DFT results

1. HfZrTiN3 in P3m1, trigonal, +1% isotropic strain within the (0001) plane: PBEsol lattice parameter along the a axis 3.167 Å, c-axis length 7.576 Å, crystal density 9.071 g/cc, avg. NN distance rNN 2.200 Å, minimum first-shell distance around Hf 2.218 Å, distance from Hf to its farthest first-shell neighbor 2.230 Å
2. PtCoSi in F-43m, cubic: PBEsol heat of formation -0.57 eV/atom
3. ordered PtSb0.5As0.5 in P-6m2, hexagonal, -1% isotropic strain within the (0001) plane: PBEsol average in-plane normal stress (+ tensile, − compressive) -1.995 GPa
4. BaNi2As2 in C2/m, -1% biaxial strain in the (001) plane: PBE volume per atom 20.3 Å³ per atom
5. GeSnSi4N8 in P1, triclinic, under uniaxial strain of +1.2% in the [100] direction: PBEsol volume per atom 10.8 Å³ per atom
6. Sr3PbTi2O9 in P-3m1, trigonal: LDA crystal density 6.316 g/cc, avg. NN distance rNN 2.094 Å, lattice parameter along the a axis 5.585 Å, c-axis length 6.909 Å, average Pb-site bond length (6 nearest neighbors) 2.089 Å
7. zinc blende GaAs in F-43m, cubic: r²SCAN volume per atom 22.9 Å³ per atom [experiment: volume = 22.59 Å³/atom (diffraction)]
8. TiWAl4 in Amm2, orthorhombic: MACE-MPA-0 (machine-learned potential) shear modulus (VRH average) 59.70 GPa, polycrystalline Young's modulus (Hill) 157.7 GPa, Poisson's ratio (Hill) 0.321, polycrystalline longitudinal sound velocity 6.061 km/s, shear sound speed (polycrystalline) 3.114 km/s, ΘD (elastic) 418.5 K
9. In2GaPSb2 in P3m1: optB86b-vdW volume per atom 30.2 Å³ per atom
10. MgCdZn2O4 in P3m1, trigonal: PBE (remark: doubtful: it includes the strain energy of another functional's geometry) heat of formation -1.58 eV/atom
11. ordered Ta0.2Nb0.8N in R-3m, rhombohedral, under an applied pressure of 12 GPa: MACE-MPA-0 (machine-learned potential) volume per atom 10.7 Å³ per atom
12. Pb2HgB2O6 in R-3m, rhombohedral: r²SCAN electron effective mass 0.42 m₀